First-principles data

Compound  Space group  System  Method  Remark  ω_max(Γ) [cm-1]  experiment
Rb3NaAuICl2  No. 6  +2.25% shear deformation between [100] and [010]  PET-OMAD-S (machine-learned potential)  without LO-TO splitting  147  -
In3PAs2  No. 156  -  GGA-PBEsol  without LO-TO splitting  305  -
GaAl2NP2  No. 44  at 3 GPa  r²SCAN  without LO-TO splitting  728  -
ordered Ba0.25Sr0.75NiSi  No. 107  +2.25% (100) biaxial strain  r²SCAN  without LO-TO splitting  353  -
NbCoSi  F-43m  -  r²SCAN  without LO-TO splitting  336  -
MgIr2In  Fm-3m  -  PET-OMAD-S (machine-learned potential)  without LO-TO splitting  299  -
TiNb5Sb2  No. 115  -  HSE  without LO-TO splitting  283  -
CdLaYAl  No. 216  with the lattice vectors of MgLaYAl  HSE  without LO-TO splitting  203  -
SnSSe  P3m1  -  rVV10  without LO-TO splitting  307  -
TiHfNbC3  No. 44  -  PET-OMAD-S (machine-learned potential)  without LO-TO splitting  665  -
BaAsH  No. 11  -  HSE  without LO-TO splitting  1997  -
Sc3SiC  Pm-3m  -  r²SCAN  without LO-TO splitting  559  -
HfSi  Fm-3m  -  PET-OMAD-S (machine-learned potential)  without LO-TO splitting  346  -
MgCd2BeS4  Pm  -  r²SCAN+D4  without LO-TO splitting  530  -
pyrochlore Lu2V2O7  -  [110] axis strained by +2.4%, remaining dimensions unchanged  GGA-PBEsol  without LO-TO splitting  636  -
Y6C3Se2S  No. 12  at 1.5 GPa  HSE  without LO-TO splitting  473  -
Au5AgAl  P4/mmm  -  PET-OMAD-S (machine-learned potential)  without LO-TO splitting  319  -
Tl2AgIrCl6  No. 164  -  GGA-PBEsol  without LO-TO splitting  323  -
zinc-blende HgTe  -  -2.4% (001) biaxial strain  GGA-PBEsol  without LO-TO splitting  118  HgTe (zinc blende, F-43m): highest zone-centre phonon 116 cm⁻¹ (film, 1.5 K, resonant Raman scattering)
AgInTe2  R3m  -  r²SCAN  without LO-TO splitting  185  AgInTe2 (I-42d): highest zone-centre phonon 168 cm⁻¹ (far-infrared reflectivity)
FeCo2Ga  No. 225  -  PET-OMat-S (machine-learned potential)  without LO-TO splitting  252  -
ordered Zn0.8Hg0.2Te  No. 160  -  MACE-MPA-0 (machine-learned potential)  without LO-TO splitting  178  -
Y5Si  No. 12  -  GGA-PBEsol  without LO-TO splitting  340  -
LaAu4Zn  No. 216  with the lattice vectors of LaPt4Zn  GGA-PBEsol  without LO-TO splitting  267  -